{"compound": "demicheleite-(Br) (bismuth thiobromide)", "space_group": "Pnma, orthorhombic", "system": "+0.75% uniaxial strain along [010]", "experiment": "BiSBr (Pnma): smallest direct gap 2.03 eV (film, photothermal deflection spectroscopy)", "method": "PBE0@PBE", "computed minimum direct energy gap [eV]": 3.391}
{"compound": "Cs4Cr2S5", "space_group": "Cm", "method": "PBEsol", "largest single-site spin moment (m_max) [Bohr magnetons]": 2.389}
{"compound": "orthorhombic CoNi₂Pt₂", "space_group": "Imm2, orthorhombic", "method": "LDA", "DOS within ~0.2 eV of EF [states/eV per atom]": 1.376, "spin polarisation of the electronic states near the Fermi level [%]": -54.95, "largest single-site spin moment (m_max) [Bohr magnetons]": 1.790}
{"compound": "monoclinic Cu₂O₂Pb", "space_group": "C2/c, monoclinic", "experiment": "band gap 1.7 eV (powder, optical measurement)", "method": "HSE06", "computed bandgap energy [eV]": 1.6}